DFT-r2SCAN run on FeIn3Pd12 (P4/mmm) (remark: metallic, and in good metals electrons carry most of the heat) finished: Pugh ratio (K/G) = 3.65, longitudinal wave speed cL = 4.49 km s⁻¹, vt = 2.01 km s⁻¹, average sound velocity = 2.27 km s⁻¹, Debye temperature θD = 271 K, glass limit of κ_lat = 0.76 W m-1 K-1
r2SCAN+rVV10 run on C6H14N4S2 (P-1) finished: Pugh ratio (K/G) = 2.30, longitudinal wave speed cL = 3.87 km s⁻¹, vt = 2.03 km s⁻¹, average sound velocity = 2.27 km s⁻¹, Debye temperature θD = 315 K, glass limit of κ_lat = 0.95 W m-1 K-1
DFT-r2SCAN run on Ca3Cu2Zn4 (C2/m) (remark: metallic, and in good metals electrons carry most of the heat) finished: Pugh ratio (K/G) = 2.86, longitudinal wave speed cL = 4.04 km s⁻¹, vt = 1.97 km s⁻¹, average sound velocity = 2.21 km s⁻¹, Debye temperature θD = 241 K, glass limit of κ_lat = 0.59 W m-1 K-1
r2SCAN+rVV10 run on SeF (P1) finished: Pugh ratio (K/G) = 1.88, longitudinal wave speed cL = 2.39 km s⁻¹, vt = 1.33 km s⁻¹, average sound velocity = 1.49 km s⁻¹, Debye temperature θD = 162 K, glass limit of κ_lat = 0.38 W m-1 K-1
DFT-r2SCAN run on Cr2Zr (I4_1/amd) (remark: metallic, and in good metals electrons carry most of the heat) finished: Pugh ratio (K/G) = 1.67, longitudinal wave speed cL = 4.78 km s⁻¹, vt = 2.76 km s⁻¹, average sound velocity = 3.07 km s⁻¹, Debye temperature θD = 357 K, glass limit of κ_lat = 0.88 W m-1 K-1
DFT-r2SCAN run on Ca2Rh3O8 (C2/m) finished: Pugh ratio (K/G) = 2.83, longitudinal wave speed cL = 6.19 km s⁻¹, vt = 3.04 km s⁻¹, average sound velocity = 3.41 km s⁻¹, Debye temperature θD = 436 K, glass limit of κ_lat = 1.3 W m-1 K-1
DFT-r2SCAN run on RbS8V5 (Cm) finished: Pugh ratio (K/G) = 1.54, longitudinal wave speed cL = 5.65 km s⁻¹, vt = 3.33 km s⁻¹, average sound velocity = 3.69 km s⁻¹, Debye temperature θD = 414 K, glass limit of κ_lat = 0.98 W m-1 K-1
DFT-r2SCAN run on CaCoN3 (C2/m) finished: Pugh ratio (K/G) = 2.82, longitudinal wave speed cL = 5.31 km s⁻¹, vt = 2.61 km s⁻¹, average sound velocity = 2.93 km s⁻¹, Debye temperature θD = 355 K, glass limit of κ_lat = 0.97 W m-1 K-1
DFT-r2SCAN run on In6RhZn2Zr2 (P4/mmm) (remark: metallic, and in good metals electrons carry most of the heat) finished: Pugh ratio (K/G) = 1.95, longitudinal wave speed cL = 4.48 km s⁻¹, vt = 2.47 km s⁻¹, average sound velocity = 2.75 km s⁻¹, Debye temperature θD = 300 K, glass limit of κ_lat = 0.70 W m-1 K-1
DFT-r2SCAN run on ScNbCo2Bi2 (Pmn21) finished: Pugh ratio (K/G) = 1.86, longitudinal wave speed cL = 4.68 km s⁻¹, vt = 2.62 km s⁻¹, average sound velocity = 2.92 km s⁻¹, Debye temperature θD = 326 K, glass limit of κ_lat = 0.78 W m-1 K-1
r2SCAN+U run on Ruddlesden–Popper Sr3V2O7 (I4/mmm) finished: Pugh ratio (K/G) = 1.86, longitudinal wave speed cL = 6.87 km s⁻¹, vt = 3.84 km s⁻¹, average sound velocity = 4.27 km s⁻¹, Debye temperature θD = 547 K, glass limit of κ_lat = 1.5 W m-1 K-1
DFT-r2SCAN run on CaO3Rh (P2_1/m) (remark: metallic, and in good metals electrons carry most of the heat) finished: Pugh ratio (K/G) = 2.08, longitudinal wave speed cL = 6.76 km s⁻¹, vt = 3.65 km s⁻¹, average sound velocity = 4.08 km s⁻¹, Debye temperature θD = 544 K, glass limit of κ_lat = 1.6 W m-1 K-1 [measured: CaO3Rh (Cmcm): Debye temperature = 524 K (calorimetric, heat capacity)]
DFT-r2SCAN run on Cr2GaN (P63/mmc) (remark: metallic, and in good metals electrons carry most of the heat) finished: Pugh ratio (K/G) = 1.37, longitudinal wave speed cL = 6.69 km s⁻¹, vt = 4.07 km s⁻¹, average sound velocity = 4.50 km s⁻¹, Debye temperature θD = 591 K, glass limit of κ_lat = 1.6 W m-1 K-1
DFT-r2SCAN run on Ag2Mg3Zr (P4/mmm) (remark: metallic, and in good metals electrons carry most of the heat) finished: Pugh ratio (K/G) = 1.89, longitudinal wave speed cL = 4.71 km s⁻¹, vt = 2.62 km s⁻¹, average sound velocity = 2.92 km s⁻¹, Debye temperature θD = 323 K, glass limit of κ_lat = 0.76 W m-1 K-1
DFT-r2SCAN run on SrPt2Au3 (P6/mmm) (remark: metallic, and in good metals electrons carry most of the heat) finished: Pugh ratio (K/G) = 2.86, longitudinal wave speed cL = 3.60 km s⁻¹, vt = 1.76 km s⁻¹, average sound velocity = 1.97 km s⁻¹, Debye temperature θD = 216 K, glass limit of κ_lat = 0.53 W m-1 K-1
DFT-r2SCAN run on Ag3AlBa2Zn4 (P-4m2) (remark: metallic, and in good metals electrons carry most of the heat) finished: Pugh ratio (K/G) = 4.41, longitudinal wave speed cL = 3.21 km s⁻¹, vt = 1.34 km s⁻¹, average sound velocity = 1.51 km s⁻¹, Debye temperature θD = 158 K, glass limit of κ_lat = 0.40 W m-1 K-1
DFT-r2SCAN run on O6SnTa2 (C2/m) finished: Pugh ratio (K/G) = 2.14, longitudinal wave speed cL = 4.72 km s⁻¹, vt = 2.53 km s⁻¹, average sound velocity = 2.83 km s⁻¹, Debye temperature θD = 345 K, glass limit of κ_lat = 0.92 W m-1 K-1
DFT-r2SCAN run on AsLa5Sn2 (I4/mcm) (remark: metallic, and in good metals electrons carry most of the heat) finished: Pugh ratio (K/G) = 2.18, longitudinal wave speed cL = 3.30 km s⁻¹, vt = 1.76 km s⁻¹, average sound velocity = 1.96 km s⁻¹, Debye temperature θD = 185 K, glass limit of κ_lat = 0.38 W m-1 K-1
DFT-r2SCAN run on Ge2La5Ni (Pbam) (remark: metallic, and in good metals electrons carry most of the heat) finished: Pugh ratio (K/G) = 2.08, longitudinal wave speed cL = 3.67 km s⁻¹, vt = 1.99 km s⁻¹, average sound velocity = 2.22 km s⁻¹, Debye temperature θD = 215 K, glass limit of κ_lat = 0.45 W m-1 K-1
DFT-r2SCAN run on GaPd2Sr5 (I4/mcm) (remark: metallic, and in good metals electrons carry most of the heat) finished: Pugh ratio (K/G) = 1.90, longitudinal wave speed cL = 3.34 km s⁻¹, vt = 1.86 km s⁻¹, average sound velocity = 2.07 km s⁻¹, Debye temperature θD = 193 K, glass limit of κ_lat = 0.38 W m-1 K-1
DFT-r2SCAN run on C2CoGd (Amm2) (remark: metallic, and in good metals electrons carry most of the heat) finished: Pugh ratio (K/G) = 1.77, longitudinal wave speed cL = 6.11 km s⁻¹, vt = 3.47 km s⁻¹, average sound velocity = 3.86 km s⁻¹, Debye temperature θD = 498 K, glass limit of κ_lat = 1.4 W m-1 K-1
DFT-r2SCAN run on Tb3OsO7 (Cmcm) finished: Pugh ratio (K/G) = 1.77, longitudinal wave speed cL = 5.50 km s⁻¹, vt = 3.12 km s⁻¹, average sound velocity = 3.47 km s⁻¹, Debye temperature θD = 441 K, glass limit of κ_lat = 1.2 W m-1 K-1
DFT-r2SCAN run on Lu2MgS4 (Fd-3m) finished: Pugh ratio (K/G) = 2.45, longitudinal wave speed cL = 4.63 km s⁻¹, vt = 2.38 km s⁻¹, average sound velocity = 2.67 km s⁻¹, Debye temperature θD = 277 K, glass limit of κ_lat = 0.64 W m-1 K-1
r2SCAN+rVV10 run on CuF6In (C2/m) finished: Pugh ratio (K/G) = 1.92, longitudinal wave speed cL = 4.39 km s⁻¹, vt = 2.43 km s⁻¹, average sound velocity = 2.71 km s⁻¹, Debye temperature θD = 350 K, glass limit of κ_lat = 0.97 W m-1 K-1
DFT-r2SCAN run on Mg5Pt2 (Ibam) (remark: metallic, and in good metals electrons carry most of the heat) finished: Pugh ratio (K/G) = 2.78, longitudinal wave speed cL = 4.23 km s⁻¹, vt = 2.08 km s⁻¹, average sound velocity = 2.34 km s⁻¹, Debye temperature θD = 265 K, glass limit of κ_lat = 0.68 W m-1 K-1
DFT-r2SCAN run on V2MnRh9 (P4/mmm) (remark: metallic, and in good metals electrons carry most of the heat) finished: Pugh ratio (K/G) = 1.70, longitudinal wave speed cL = 6.38 km s⁻¹, vt = 3.66 km s⁻¹, average sound velocity = 4.07 km s⁻¹, Debye temperature θD = 508 K, glass limit of κ_lat = 1.3 W m-1 K-1
r2SCAN+rVV10 run on GeScTe3 (P2_1/m) (remark: metallic, and in good metals electrons carry most of the heat) finished: Pugh ratio (K/G) = 2.93, longitudinal wave speed cL = 2.81 km s⁻¹, vt = 1.36 km s⁻¹, average sound velocity = 1.53 km s⁻¹, Debye temperature θD = 147 K, glass limit of κ_lat = 0.32 W m-1 K-1
DFT-r2SCAN run on CaCuGeO4·H2O (P21/c) finished: Pugh ratio (K/G) = 1.97, longitudinal wave speed cL = 6.07 km s⁻¹, vt = 3.34 km s⁻¹, average sound velocity = 3.72 km s⁻¹, Debye temperature θD = 497 K, glass limit of κ_lat = 1.4 W m-1 K-1
DFT-r2SCAN run on Ge5Pt2 (C2/c) (remark: metallic, and in good metals electrons carry most of the heat) finished: Pugh ratio (K/G) = 2.26, longitudinal wave speed cL = 4.42 km s⁻¹, vt = 2.33 km s⁻¹, average sound velocity = 2.60 km s⁻¹, Debye temperature θD = 297 K, glass limit of κ_lat = 0.74 W m-1 K-1
DFT-r2SCAN run on brannerite-type MgO6V2 finished: Pugh ratio (K/G) = 1.51, longitudinal wave speed cL = 5.51 km s⁻¹, vt = 3.27 km s⁻¹, average sound velocity = 3.62 km s⁻¹, Debye temperature θD = 481 K, glass limit of κ_lat = 1.3 W m-1 K-1
r2SCAN+rVV10 run on Ba6BiP3 (P21/m) finished: Pugh ratio (K/G) = 2.47, longitudinal wave speed cL = 3.10 km s⁻¹, vt = 1.59 km s⁻¹, average sound velocity = 1.78 km s⁻¹, Debye temperature θD = 155 K, glass limit of κ_lat = 0.30 W m-1 K-1
DFT-r2SCAN run on HfPd7 (Fm-3m) (remark: metallic, and in good metals electrons carry most of the heat) finished: Pugh ratio (K/G) = 3.09, longitudinal wave speed cL = 4.64 km s⁻¹, vt = 2.21 km s⁻¹, average sound velocity = 2.48 km s⁻¹, Debye temperature θD = 297 K, glass limit of κ_lat = 0.81 W m-1 K-1